[r²SCAN] CaGa2 (P63/mmc): a = 4.444 Å, unit-cell edge length c = 7.363 Å; vs measured: a = 4.471, c = 7.392 Å (Guinier powder XRD)